{"compound": "IrMnLiO4", "space_group": "Imma", "method": "PBE+U", "average volume per atom [Å^3/atom]": 11}
{"compound": "BSbO4", "space_group": "P6_422", "method": "MACE-MPA-0 (machine-learned potential)", "average volume per atom [Å^3/atom]": 15}
{"compound": "ordered Sn0.25Si0.25Ge0.5", "space_group": "P3m1", "system": "+2.4% uniaxial strain along [11-20]", "method": "PET-MAD-S 1.6+D3(BJ) (machine-learned potential)", "average volume per atom [Å^3/atom]": 25}
{"compound": "ZrSrO3", "space_group": "R3m", "method": "WC", "average volume per atom [Å^3/atom]": 14, "measured": "ZrSrO3 (Pnma): volume = 13.79 Å³/atom (diffraction)"}
{"compound": "AuNi4Co2Fe", "space_group": "Pmm2", "system": "+2% biaxial strain in the (100) plane", "method": "PBEsol", "average volume per atom [Å^3/atom]": 11}
{"compound": "Heusler MnFe2Al", "space_group": "Fm-3m", "method": "PBE", "average volume per atom [Å^3/atom]": 11}
{"compound": "PtSiCSn", "space_group": "R3m", "method": "LDA", "average volume per atom [Å^3/atom]": 15}
{"compound": "Ni2CoRuSi8", "space_group": "Cmmm", "system": "+2.25% biaxial strain in the (001) plane", "method": "GFN1-xTB (tight binding)", "average volume per atom [Å^3/atom]": 15}
{"compound": "AlCuLa2", "space_group": "P4/mmm", "system": "-1% uniaxial strain along [001]", "method": "PBE", "average volume per atom [Å^3/atom]": 26}
{"compound": "LiC", "space_group": "P6_3/mmc", "method": "PBE", "average volume per atom [Å^3/atom]": 12, "measured": "LiC (Immm): volume = 11.99 Å³/atom (diffraction)"}
{"compound": "Nb2CTi", "space_group": "R-3m", "method": "PBE", "average volume per atom [Å^3/atom]": 15}
{"compound": "AgCo3", "space_group": "Imm2", "method": "EAM (force field)", "average volume per atom [Å^3/atom]": 13}
{"compound": "AlGa2P3", "space_group": "C222", "method": "GFN1-xTB (tight binding)", "average volume per atom [Å^3/atom]": 22}
{"compound": "clausthalite (PbSe)", "system": "-1% biaxial strain in the (001) plane", "method": "PBEsol", "average volume per atom [Å^3/atom]": 28, "measured": "unstrained PbSe (Fm-3m): volume = 28.45 Å³/atom (120 K, diffraction)"}
{"compound": "AuBSe2", "space_group": "P3m1", "method": "PBE", "average volume per atom [Å^3/atom]": 21}
{"compound": "orthorhombic AlAgO2", "system": "+2.4% biaxial strain in the (010) plane", "method": "WC", "average volume per atom [Å^3/atom]": 13, "measured": "unstrained AlAgO2 (Pna21): volume = 12.73 Å³/atom (diffraction)"}
{"compound": "Au6PdPt", "space_group": "P4/mmm", "system": "-1.2% biaxial strain in the (001) plane", "method": "MACE-MPA-0 (machine-learned potential)", "average volume per atom [Å^3/atom]": 17}
{"compound": "PtRu3", "space_group": "P-6m2", "system": "-1% biaxial strain in the (0001) plane", "method": "PBEsol", "average volume per atom [Å^3/atom]": 14}
{"compound": "BiLiGe2O6", "space_group": "P4/mmm", "method": "r2SCAN", "average volume per atom [Å^3/atom]": 11}
{"compound": "HfBaN2", "space_group": "R3m", "system": "-2.4% biaxial strain in the (0001) plane", "method": "PBEsol", "average volume per atom [Å^3/atom]": 19}
{"compound": "K2FeCoSe4", "space_group": "C2", "system": "-1.2% biaxial strain in the (001) plane", "method": "PBE", "average volume per atom [Å^3/atom]": 27}
{"compound": "ordered Si0.5Sn0.5", "space_group": "P-6m2", "method": "LDA", "average volume per atom [Å^3/atom]": 26}
{"compound": "bütschliite CaK2C2O6", "system": "-1% biaxial strain in the (0001) plane", "method": "PBE", "average volume per atom [Å^3/atom]": 14, "measured": "unstrained CaK2C2O6 (R-3m): volume = 13.76 Å³/atom (diffraction)"}
{"compound": "CuFeLi2O4", "space_group": "I-4m2", "system": "-1.5% uniaxial strain along [001]", "method": "PET-OMat-S (machine-learned potential)", "average volume per atom [Å^3/atom]": 9}
{"compound": "cubic PbZrO3", "space_group": "Pm-3m", "method": "MS2", "average volume per atom [Å^3/atom]": 14, "measured": "PbZrO3 (Pbam): volume = 14.25 Å³/atom (300 K, diffraction)"}
{"compound": "chalcopyrite InAgTe2", "method": "MACE-MPA-0 (machine-learned potential)", "average volume per atom [Å^3/atom]": 35, "measured": "volume = 33.02 Å³/atom (diffraction)"}
{"compound": "Sn2Ni2La", "space_group": "I4/mmm", "method": "PBEsol", "average volume per atom [Å^3/atom]": 20}
{"compound": "Cd3NiLu", "space_group": "Pm-3m", "method": "PBE", "average volume per atom [Å^3/atom]": 20}
{"compound": "ordered InP0.5As0.5", "space_group": "R3m", "method": "PET-OMat-S (machine-learned potential)", "average volume per atom [Å^3/atom]": 28}
{"compound": "Zr2GeSiO8", "space_group": "I-4", "system": "+3% biaxial strain in the (110) plane", "method": "PBEsol", "average volume per atom [Å^3/atom]": 11}
{"compound": "Pb2SbNbO6", "space_group": "Pmm2", "method": "rVV10", "average volume per atom [Å^3/atom]": 17}
{"compound": "ordered Sn0.2Ge0.4Si0.4", "space_group": "Cm", "method": "PBEsol", "average volume per atom [Å^3/atom]": 24}